Simulation summary

Compound & Symmetry & System & Theory & Remark & Result & observed \\
\hline
zinc silicate & I4/mmm & - & DFT-PBEsol & doubtful & harmonic average of the effective mass of holes over crystal directions 1.859 m_0 & - \\
Zn2SiAs3 & Cm & - & MACE-MPA-0 (machine-learned potential) & - & modulus of rigidity (Hill average) 18.20 GPa; VRH-averaged elastic modulus E 49.01 GPa; VRH Poisson's ratio 0.346; speed of sound (longitudinal, polycrystalline) 4.071 km s⁻¹; polycrystalline transverse sound velocity 1.975 km s⁻¹; Debye temperature derived from elastic moduli 233.2 K & - \\
Cd4SSe2Te & P4/mmm & external pressure of 4.5 GPa & DFT-PBEsol & - & volume 21.7 Å³ per atom & - \\
HfNbCS & P63mc & - & DFT (LDA) & doubtful: it includes the strain energy of another functional's geometry & ΔE relative to the P-6m2 configuration 0.062 meV/atom & - \\
Hg5Se4Te & R3m & ε_biax = -3% in the (0001) plane & DFT-PBEsol & - & E_strained − E_unstrained 13.94 meV/atom; average of the two in-plane principal stresses (tension taken as positive) -2.451 GPa & - \\
Cu2Ga4S6IBr & P1 & external pressure of 4.5 GPa & DFT-r2SCAN & doubtful & harmonic average of the effective mass of holes over crystal directions 1.101 m_0 & - \\
germanium diselenide & I-42d & ε_biax = +2.4% in the (001) plane & DFT-PBEsol & - & volume 27.2 Å³ per atom & - \\
InGa4AlN6 & P3 & ε = -1.5% along [0001], all other strain components zero & WC & - & calculated E_g (direct) 1.788 eV & - \\
beta-lithium phosphate & - & uniaxially strained by -1% along [100] & GW (G0W0@PBEsol) & - & calculated band-gap energy 8.94 eV & unstrained Li3PO4 (Pnma): optical gap = 8.37 eV (single crystal, 78 K, optical absorption edge at K = 100 cm-1) \\
Pd2BiTe & P-6m2 & - & DFT-r2SCAN & - & volume 22.2 Å³ per atom & - \\
TiGe3 & Cmcm & - & optB88-vdW & - & density of states within about 0.2 eV of the Fermi energy 0.387 states/eV per atom & - \\
LaPdCuLi & R3m & [11-20], [1-100] shear strain component = +1.2% & DFT-HSE06 & - & calculated band-gap energy 0.00 eV & - \\